r2SCAN predicts that HfZr2Pd3 (P4mm) has a rigidity modulus of 50 GPa and a Young modulus of 135 GPa.
PBEsol predicts that CaHf4Mo4Sn3B12 (No. 164) has a rigidity modulus of 89 GPa and a Young modulus of 216 GPa.
r2SCAN predicts that Li6ThZr2N6 (No. 162) has a rigidity modulus of 94 GPa and a Young modulus of 229 GPa.
r2SCAN gives CeGeAsO6 (No. 149) a rigidity modulus of 73 GPa and a Young modulus of 192 GPa.
r2SCAN+rVV10 gives B5As3S3 (No. 33) a rigidity modulus of 101 GPa and a Young modulus of 234 GPa.
PBEsol gives Pt6Al3Ge2Si (P21) a rigidity modulus of 53 GPa and a Young modulus of 143 GPa.
r2SCAN+rVV10 gives Ba6CaZr(BO3)6 (No. 148) a rigidity modulus of 39 GPa and a Young modulus of 100 GPa.
r2SCAN+rVV10 predicts that Ba5BiI5 (No. 12) has a rigidity modulus of 10 GPa and a Young modulus of 27 GPa.
LDA gives LaNi5 (P6/mmm) a rigidity modulus of 68 GPa and a Young modulus of 179 GPa. In experiments on it, the shear modulus is 59.2 GPa (ultrasound) and the Young's modulus is 162.8 GPa (0 K, resonant ultrasound).
r2SCAN gives CdCl2-type NiI2 a rigidity modulus of 11 GPa and a Young modulus of 26 GPa.
r2SCAN gives PbSnO3 (R-3) a rigidity modulus of 21 GPa and a Young modulus of 53 GPa.
r2SCAN predicts that Ta2VSnC2S2 (No. 166) has a rigidity modulus of 51 GPa and a Young modulus of 136 GPa.
r2SCAN gives Co3RuPd2 (No. 160) a rigidity modulus of 76 GPa and a Young modulus of 203 GPa.
r2SCAN+rVV10 gives SrY2ThTe6 (No. 12) a rigidity modulus of 15 GPa and a Young modulus of 38 GPa.
r2SCAN predicts that CaTi2VSb4 (Fmmm) has a rigidity modulus of 50 GPa and a Young modulus of 120 GPa.
r2SCAN+U+rVV10 predicts that wolframite NiWO4 has a rigidity modulus of 78 GPa and a Young modulus of 204 GPa.